Computed values

According to DFT-PBEsol, ordered Mg0.2Cd0.4Zn0.4Te (No. 44) (biaxially strained by -2% in the (001) plane) has a volume of 30.9 Å³ per atom. At the PET-OMat-S (machine-learned potential) level, ordered Cd0.8Zn0.2Se (No. 119) (uniaxial strain ε = +0.8% along [001]) shows a volume of 28.6 Å³ per atom. At the PET-OMat-S+D3(BJ) (machine-learned potential) level, LiNbO3-type ZnGeO3 (R3c) (-1% biaxial strain in the (10-10) plane) shows a volume of 9.6 Å³ per atom. According to DFT (LDA), ordered Sn0.5Ge0.5Se (No. 166) (biaxially strained by +1.2% in the (0001) plane) has a volume of 23.6 Å³ per atom. At the AM05 level, ordered GaP0.8As0.2 (No. 160) shows a volume of 21.1 Å³ per atom. According to PET-OMat-S (machine-learned potential), CoH (No. 225) has a volume of 6.3 Å³ per atom. At the MACE-MPA-0+D3(BJ) (machine-learned potential) level, Ca2ScNbO6 (Pmm2) shows a volume of 13.5 Å³ per atom. According to DFT-PBE, AgCoAl (No. 160) has a volume of 14.5 Å³ per atom. At the DFT-PBEsol level, In3PAs2 (No. 156) shows a volume of 27.6 Å³ per atom. According to DFT-PBE, B20 CoSi (biaxially strained by +0.8% in the (111) plane) has a volume of 11.0 Å³ per atom. At the DFT-PBE level, SnCdZn2O4 (No. 156) shows a volume of 15.1 Å³ per atom. According to PET-OMAD-S (machine-learned potential), K2TaVO6 (No. 38) has a volume of 12.2 Å³ per atom. At the DFT-PBE level, Hf2Zr3O10 (R-3m) (-2% uniaxial strain along [0001]) shows a volume of 11.0 Å³ per atom. According to DFT-PBE, Zr2GeSiO8 (Cmmm) has a volume of 11.0 Å³ per atom. At the PET-OMat-S (machine-learned potential) level, KTlH2O2 (No. 38) (at a pressure of 6 GPa) shows a volume of 13.4 Å³ per atom. According to DFT-PBEsol, CrTiSiN (No. 160) (biaxially strained by +2% in the (0001) plane) has a volume of 11.6 Å³ per atom. At the DFT-r2SCAN level, Ca3ZrCAs2 (No. 187) shows a volume of 24.4 Å³ per atom. At the DFT-PBEsol level, scheelite LuNbO4 (I41/a) (at 5 GPa) shows a volume of 11.3 Å³ per atom. At the DFT (LDA) level, GeY2Sb2Te7 (No. 156) (biaxially strained by +3% in the (0001) plane) shows a volume of 31.6 Å³ per atom. According to DFT (LDA), Zr5Te2Se2 (No. 12) (biaxially strained by +2% in the (100) plane) has a volume of 22.8 Å³ per atom. According to DFT-PBEsol, ZrCo2 (No. 227) has a volume of 13.2 Å³ per atom. Experimentally, it has a volume of 13.89 Å³/atom (diffraction). At the DFT (LDA) level, Ta2O5 (I4/mmm) (at 5 GPa) shows a volume of 17.7 Å³ per atom. As measured, Ta2O5 (Pmmm) at ambient pressure has a volume of 12.73 Å³/atom (diffraction). At the SevenNet-l3i5 (machine-learned potential) level, alpha-AlF3 (R-3c) shows a volume of 11.5 Å³ per atom. Measurements on it find a volume of 10.90 Å³/atom (diffraction). According to PET-OMat-S (machine-learned potential), wurtzite CdTe (at a pressure of 1.5 GPa) has a volume of 35.0 Å³ per atom. As measured, CdTe (F-43m) at ambient pressure has a volume of 34.01 Å³/atom (diffraction). At the DFT-PBEsol level, Ta4InTe4Se4 (No. 216) shows a volume of 25.6 Å³ per atom. At the MACE-MPA-0 (machine-learned potential) level, ordered Hg0.25Cd0.75S0.5Se0.5 (No. 156) (biaxially strained by -1% in the (0001) plane) shows a volume of 28.1 Å³ per atom. According to vdW-DF-C09, ThCr2Si2-type LaCo2P2 (No. 139) has a volume of 15.6 Å³ per atom. At the DFT (LDA) level, RuCu3Al8 (No. 21) (biaxially strained by -1% in the (010) plane) shows a volume of 14.3 Å³ per atom. According to DFT-PBE, fluorite-type SrF2 (biaxially strained by +1% in the (110) plane) has a volume of 16.9 Å³ per atom. Experimentally, unstrained SrF2 (Fm-3m) has a volume of 16.26 Å³/atom (diffraction). According to vdW-DF, Ge3C (No. 115) has a volume of 19.0 Å³ per atom. According to PET-OMat-S (machine-learned potential), Sr2ZrCrO6 (No. 123) has a volume of 13.2 Å³ per atom. At the GFN1-xTB (tight binding) level, simple cubic Sn (at a pressure of 4 GPa) shows a volume of 23.4 Å³ per atom. As measured, Sn (I41/amd) at ambient pressure has a volume of 27.05 Å³/atom (diffraction).